DFT results

- monoclinic Ag3AlIn2Te6 (space group C2): HSE06 hybrid DFT theoretical band gap 0.88 eV
- tetragonal YScCu2O2Te2 (space group P4mm): HSEsol theoretical band gap 1.22 eV
- rhombohedral LuScB2O6 (space group R-3), uniaxial strain ε = -1% along [0001]: HSE06 hybrid DFT theoretical band gap 6.60 eV
- monoclinic NiPtPd8Bi2 (space group C2/m): r2SCAN+SOC theoretical band gap 0.00 eV
- tetragonal MgFeNi2C (space group P4/mmm), uniaxial strain ε = -1.5% along [100]: MS-PBEl theoretical band gap 0.00 eV
- kesterite Cu2ZnSnSe4: HSE06 hybrid DFT theoretical band gap 0.90 eV [measured: band gap 1.05 eV (kesterite, 300 K, direct)]
- tetragonal Fe4Al3 (space group I4/mmm), +4.5% [001] uniaxial strain, lateral dimensions fixed: PBEsol+DMFT theoretical band gap 0.00 eV
- PbCd3SeTe3 (space group Pmm2): DD-r2SCANH theoretical band gap 2.00 eV
- cubic Cs3TeO4F (space group P-43m): r2SCAN meta-GGA theoretical band gap 3.84 eV
- rhombohedral CaLaNS (space group R3m): r2SCAN meta-GGA theoretical band gap 2.26 eV
- monoclinic Nb6Mo (space group C2/m): r2SCAN meta-GGA theoretical band gap 0.00 eV
- orthorhombic Sb2S3 (space group Pmn21): r2SCAN0 theoretical band gap 2.90 eV [measured: Sb2S3 (orthorhombic stibnite, Pnma): band gap 1.7 eV (single crystal, optical absorption)]